| compound | symmetry | system | functional | remark | result | lab value |
|---|---|---|---|---|---|---|
| Nb3WMo8(001) slab | Immm | film thickness 14.2 Å | HSEsol | - | density of states N(E) averaged over approximately EF ± 0.2 eV 0.522 states/eV per atom | - |
| BaNi2Ge(11-20) slab | R-3m | film thickness 4.1 Å | vdW-DF | doubtful | density of states N(E) averaged over approximately EF ± 0.2 eV 0.516 states/eV per atom | - |
| Ba8Au2P(100) slab | C2/m | film thickness 13.2 Å | r2SCAN+D3(BJ)-ATM | - | density of states N(E) averaged over approximately EF ± 0.2 eV 0.882 states/eV per atom | - |
| NiAu | P4/nmm | - | optPBE-vdW | - | density of states N(E) averaged over approximately EF ± 0.2 eV 1.009 states/eV per atom; average band velocity magnitude at EF 2.830 10⁵ m/s; spin polarization around the Fermi energy -57.13 % | - |
| MnCo4Al5 | P4/mmm | - | DFT-PBEsol | - | density of states N(E) averaged over approximately EF ± 0.2 eV 0.478 states/eV per atom; spin polarization around the Fermi energy -17.36 %; Hill-averaged shear modulus GH 115.6 GPa; Young's modulus E in the Hill approximation 286.1 GPa; stiffness matrix element C11 306.1 GPa; stiffness matrix element C12 121.9 GPa | - |
| YCo2BGe | - | (100) film, slab thickness of about 7 Å, indexed in the ordered cell, Co atoms nearest the surface replaced with Ni | hybrid DFT (HSE06) | - | density of states N(E) averaged over approximately EF ± 0.2 eV 0.327 states/eV per atom | - |
| BaAgZn2 | R3m | (11-20) surface, 9.0 Å film | DFT (r2SCAN) | - | density of states N(E) averaged over approximately EF ± 0.2 eV 0.743 states/eV per atom | - |
| VTlF2(11-20) slab | R-3m | film thickness 8.2 Å | r2SCAN+D3(BJ)-ATM | doubtful: the k-mesh, or the interpolation on it, may be too coarse | density of states N(E) averaged over approximately EF ± 0.2 eV 0.176 states/eV per atom | - |
| RuRh2Co(110) slab | P4/mmm | film thickness 5.6 Å | DFT (r2SCAN) | - | density of states N(E) averaged over approximately EF ± 0.2 eV 1.161 states/eV per atom; spin polarization around the Fermi energy -8.12 %; maximum atom-resolved spin moment 2.141 μB | - |
| V4InGaC2(11-20) slab | P-6m2 | film thickness 4.4 Å | DFT (r2SCAN) | doubtful | density of states N(E) averaged over approximately EF ± 0.2 eV 0.414 states/eV per atom | - |
| MgMnSi(100) slab | P4/nmm | film thickness 3.8 Å | DFT (LDA) | - | density of states N(E) averaged over approximately EF ± 0.2 eV 0.721 states/eV per atom; spin polarization around the Fermi energy -34.89 %; maximum atom-resolved spin moment 3.115 μB | - |
| ScTaGa(001) slab | P4/nmm | film thickness 14.9 Å | PBEsol+SOC | doubtful | density of states N(E) averaged over approximately EF ± 0.2 eV 0.576 states/eV per atom | - |
| NbRu3 | P63/mmc | - | DFT-PBEsol | - | density of states N(E) averaged over approximately EF ± 0.2 eV 1.331 states/eV per atom | - |
| Fe3Sn | Pm-3m | - | DFT (LDA) | - | density of states N(E) averaged over approximately EF ± 0.2 eV 0.994 states/eV per atom; average band velocity magnitude at EF 2.255 10⁵ m/s; spin polarization around the Fermi energy -55.76 %; maximum atom-resolved spin moment 2.163 μB | Fe3Sn (P63/mmc): ordered moment 2.27 μB (single crystal, for Fe, 2 K, SQUID saturation magnetisation per Fe) |
| HgBi2 | P-3m1 | - | DFT-PBEsol | doubtful: it relaxed to a cell whose proportions differ from the given one's by over 8% | density of states N(E) averaged over approximately EF ± 0.2 eV 0.362 states/eV per atom; average band velocity magnitude at EF 7.577 10⁵ m/s | - |
| Sc5Si2Te2(100) slab | Cmce | film thickness 14.2 Å | DFT-PBEsol | - | density of states N(E) averaged over approximately EF ± 0.2 eV 1.046 states/eV per atom | - |
| RuB | I41md | - | rev-vdW-DF2 | - | density of states N(E) averaged over approximately EF ± 0.2 eV 0.656 states/eV per atom; average band velocity magnitude at EF 3.070 10⁵ m/s | - |
| 9R Li(0001) slab | - | film thickness 14.9 Å | DFT-PBEsol | - | density of states N(E) averaged over approximately EF ± 0.2 eV 0.523 states/eV per atom | - |
| Pd3Se | Cmcm | - | hybrid DFT (HSE06) | - | density of states N(E) averaged over approximately EF ± 0.2 eV 0.218 states/eV per atom | - |
| CoFe | Pm-3m | - | PBEsol+SOC | - | density of states N(E) averaged over approximately EF ± 0.2 eV 0.839 states/eV per atom; maximum atom-resolved spin moment 2.679 μB; max. abs. orbital moment on a single atom 0.065 μB | ordered moment 2.9 μB (for Fe) |
| Ti4Al5 | I4/mmm | - | DFT (r2SCAN) | - | density of states N(E) averaged over approximately EF ± 0.2 eV 0.745 states/eV per atom | - |
| TiNi4Al5(110) slab | P4/mmm | film thickness 8.0 Å | r2SCAN+rVV10 | - | density of states N(E) averaged over approximately EF ± 0.2 eV 0.546 states/eV per atom | - |
| TaPd3 | Pmmn | - | DFT (r2SCAN) | - | density of states N(E) averaged over approximately EF ± 0.2 eV 0.483 states/eV per atom | - |
| TaMoSi(001) slab | Pnma | film thickness 8.0 Å | optB86b-vdW | - | density of states N(E) averaged over approximately EF ± 0.2 eV 0.737 states/eV per atom | - |